Simulation summary

- La3GaO [Pm-3m]: PET-OMAD-S (machine-learned potential) volume per atom 24.6 Å³ per atom
- Cl₂LiTl [Cmcm]: GGA-PBEsol volume per atom 24.8 Å³ per atom
- Al3Co2 [P-3m1]: r²SCAN volume per atom 13.4 Å³ per atom
- anti-Ruddlesden-Popper Ca₄OSb₂ [I4/mmm]: PET-OMAD-S (machine-learned potential) volume per atom 24.8 Å³ per atom [measured: volume = 25.53 Å³/atom (diffraction)]
- Br₂CaCl₂ [P1̄]: optB88-vdW volume per atom 28.7 Å³ per atom
- NbO₄Y [F4̄3m]: HSE volume per atom 31.8 Å³ per atom [measured: NbO4Y (C2/c): volume = 12.22 Å³/atom (diffraction)]
- RbIn2TlSe4 [P-6m2]: GGA-PBEsol volume per atom 27.1 Å³ per atom
- SrCaPt3Zn [R3m], +1.5% uniaxial strain along [1-100]: HSE volume per atom 19.4 Å³ per atom
- CuGeLu [P6₃/mmc]: GGA-PBEsol volume per atom 17.5 Å³ per atom
- In2PbGeTe2 [Cm]: r2SCAN+rVV10 volume per atom 34.4 Å³ per atom
- Ti₂W [I4/mmm]: HSE volume per atom 16.7 Å³ per atom
- AuLaSb₂Zn [P3m1]: r2SCAN0 volume per atom 27.6 Å³ per atom